Calculated properties

We ran DFT-HSE06 on Mo2Se3Te in No. 156 (-3% (0001) biaxial strain) and found that its calculated band gap is 1.1 eV. Measurements on Mo2Se3Te (alloy, P63/mmc) find an optical gap of 1.42 eV (1 layer, photoluminescence peak).
When HfZrO4 in P-4m2 (at 4 GPa) is calculated with DFT-r2SCAN (remark: doubtful), the hole mass (harmonic mean over directions) is 1.661 m_e.
When a free-standing 2D crystal of CdCl4Mn (uniaxial strain εyy = +1%, y in-plane and ⊥ shortest lattice vector) is calculated with PBE+U, the ionization potential is 7.3 eV.
We ran DFT-PBEsol on Ge2IrNiPd2 in No. 115 (+2.4% [100] uniaxial strain) and found that its density of states within about 0.2 eV of the Fermi level is 0.373 states/eV per atom, its energy relative to the unstrained cell is 2.478 meV/atom and its uniaxial stress, positive in tension is 2.504 GPa.
We ran DFT-PBE on GeSiO4 in Cmmm (-0.8% biaxial strain in the (001) plane) and found that its calculated smallest direct gap is 2.794 eV.
We ran DFT-PBE on K3O12W4 in No. 229 (remark: doubtful: it includes the strain energy of another functional's geometry) and found that its formation energy is -2.1 eV/atom.
When Ge3N8Si3 in No. 6 is calculated with DFT-PBE, the calculated band gap is 3.1 eV.
We ran DFT-PBE on Au2Sr3 in No. 148 and found that its density of states within about 0.4 eV of the Fermi level is 0.660 states/eV per atom.
When Ba2O6OsZn in No. 225 (at 3 gigapascals) is calculated with DFT-PBEsol, the density of states within about 0.2 eV of the Fermi level is 0.480 states/eV per atom, the spin polarisation near the Fermi level is 79.80 % and the largest spin moment on one atom is 0.778 μB.
We ran BLYP on LuGa3 in Pm-3m (+4.5% uniaxial strain along [111]) (remark: without LO-TO splitting) and found that its highest zone-center phonon is 172 cm-1.
We ran LCBOP (force field) on a sheet of C (-1.5% uniaxial strain along a shortest lattice vector) and found that its lowest optical phonon at the zone centre (negative if imaginary) is 816.0 cm⁻¹.
We ran DFT (LDA) on 4H-Ge and found that its lowest optical phonon at the zone centre (negative if imaginary) is 47.62 cm⁻¹.
When rutile-type O2Zr is calculated with DFT-PBE, the shear modulus (Hill average) is 91.83 GPa, the Young's modulus (Hill average) is 238.6 GPa, the elastic constant C11 is 238.0 GPa, the elastic constant C12 is 171.2 GPa and the elastic constant C13 is 140.3 GPa. As measured, O2Zr (baddeleyite, P21/c) has a shear modulus of 97 GPa. As measured, O2Zr (phase not stated) has a Young's modulus of 200 GPa.
We ran rVV10 on Mo2Pt2SeTe7 in No. 6 and found that its calculated band gap is 0.0 eV.
We ran DFT-PBE on BaO6RuSrTi in No. 129 and found that its magnetic moment is 0.1 μB/atom.
When a free-standing 2D crystal of MoSe2 (+1% uniaxial strain along the shortest lattice vector, other dimensions fixed) is calculated with GFN1-xTB (tight binding) (remark: without LO-TO splitting), the highest zone-center phonon is 300 cm-1.
We ran DFT-PBE on NiAs-type RhTe and found that its density of states within about 0.2 eV of the Fermi level is 0.679 states/eV per atom.
We ran DFT-PBE on layered perovskite Br9Cs3Sb2 (+1% [1-100] uniaxial strain) and found that its volume is 41 Å³/atom. Measurements on unstrained Br9Cs3Sb2 (P-3m1) find a volume of 37.80 Å³/atom (diffraction).
When TaW3GeSi7 in Cm is calculated with r2SCAN+SOC (remark: doubtful: the average over energy may be far from the value at the Fermi level itself, and can even change the other way), the density of states within about 0.4 eV of the Fermi level is 0.197 states/eV per atom.
We ran DFT-PBEsol on BiO2 in P42/mnm and found that its density of states within about 0.2 eV of the Fermi level is 0.383 states/eV per atom.
When Hg6SSe3Te2 in No. 156 (in the unit cell of Cd6SSe3Te2) is calculated with DFT-r2SCAN, the mean distance to the nearest neighbour is 2.665 Å and the mean distance from the Hg site to its 4 nearest neighbours is 2.704 Å.
When HfNb3WC5 in R3m (+1% biaxial strain in the (0001) plane) is calculated with DFT-PBEsol, the volume is 11 Å³/atom.
We ran DFT-PBE on AlGa2O6Sc in No. 146 and found that its static dielectric constant is 17.
When F3HgSr in No. 161 is calculated with PET-MAD-S 1.6 (machine-learned potential), the shear modulus (Hill average) is 10.96 GPa, the Young's modulus (Hill average) is 30.53 GPa, the elastic constant C11 is 80.91 GPa, the elastic constant C12 is 59.04 GPa, the elastic constant C13 is 43.05 GPa and the elastic constant C33 is 40.64 GPa.
When HfMo2N3 in No. 194 (+3% (11-20) biaxial strain) is calculated with DFT-r2SCAN, the volume is 11 Å³/atom.
We ran HSE06@PBE on β-NaFeO2-type GeN2Zn (-2% (001) biaxial strain) and found that its calculated smallest direct gap is 3.097 eV. When unstrained GeN2Zn (Pna21) is measured, the band gap is 3.4 eV (photoluminescence).
We ran DFT-r2SCAN on Ta3Nb2C5 in C2/m and found that its formation energy is -0.7 eV/atom.
When Rb2Ni3S4 in Fmmm is calculated with DFT (LDA), the calculated smallest direct gap is 0.852 eV.
When AlC2GaMn6 in No. 123 is calculated with DFT-PBE, the density is 6.785 g/cm³, the mean distance to the nearest neighbour is 2.057 Å, the lattice constant a is 3.802 Å, the lattice constant c is 7.624 Å and the mean distance from the Al site to its 12 nearest neighbours is 2.685 Å.
We ran DFT (LDA) on AlCu2GaO4 in No. 12 and found that its volume is 10 Å³/atom.
When hcp Mg (+1% (0001) biaxial strain) is calculated with RPBE, the density of states within about 0.2 eV of the Fermi level is 0.411 states/eV per atom and the mean Fermi velocity is 9.878 10⁵ m/s.
When Al4O8Sn in No. 12 (+1.5% (001) biaxial strain) is calculated with SevenNet-0 (machine-learned potential), the volume is 11 Å³/atom.